Calculated properties

Compound; Symmetry; System; Method; Remark; Result; measured
BiScO4; No. 13; -; TPSS; doubtful: it includes the strain energy of another functional's geometry; formation energy -1.98 eV/atom; -
Co4Si; I4/m; -1.5% uniaxial strain along [001]; DFT (r2SCAN); -; volume 10.8 Å³/atom; -
WNbTa4; No. 12; -1.6% biaxial strain in the (010) plane; PBEsol+DMFT; -; computed band gap 0.00 eV; -
Ca4RbKCs2Sb4; No. 107; -0.5% uniaxial strain along [100]; DFT (r2SCAN); without LO-TO splitting; highest zone-center phonon frequency 226 cm-1; -
NbScO4; No. 12; -; G0W0+BSE; -; "binding energy of the lowest direct exciton 0.778 eV; energy of the lowest bright exciton 4.820 eV; refractive index at 589 nm with excitons 2.141"; -
PbSn3Se2Te2; No. 42; -; rMS-RPBEl; -; volume 31.2 Å³/atom; -
BiPb2Sr; No. 123; -1.6% biaxial strain in the (110) plane; DFT-PBEsol; -; computed band gap 0.00 eV; -
GaAs; -; +6.75% shear strain between [001] and [110]; AM05; without LO-TO splitting; highest zone-center phonon frequency 274 cm-1; unstrained GaAs (F-43m): highest zone-centre phonon = 267.5 cm⁻¹ (zone-centre TO phonon)
Pb3PtBa; No. 107; -; DFT-PBEsol; -; bulk modulus 57 GPa; -
In5GaAs6; P31m; -; DFT (r2SCAN); -; "lowest optical phonon at the zone centre (negative if imaginary) 44.30 cm⁻¹; mean lattice thermal conductivity at 300 K 16.19 W/(m K); lattice thermal conductivity across the c axis at 300 K 15.94 W/(m K); lattice thermal conductivity along the c axis at 300 K 16.67 W/(m K); mean lattice thermal conductivity at 300 K with a single isotope of each element 16.22 W/(m K)"; -
WSe3; No. 204; -3% biaxial strain in the (001) plane; MACE-MPA-0 (machine-learned potential); -; "energy relative to the unstrained cell 17.75 meV/atom; mean in-plane stress, positive in tension -4.903 GPa"; -
InCuZr; No. 194; -; DFT-PBEsol; -; volume 17.9 Å³/atom; -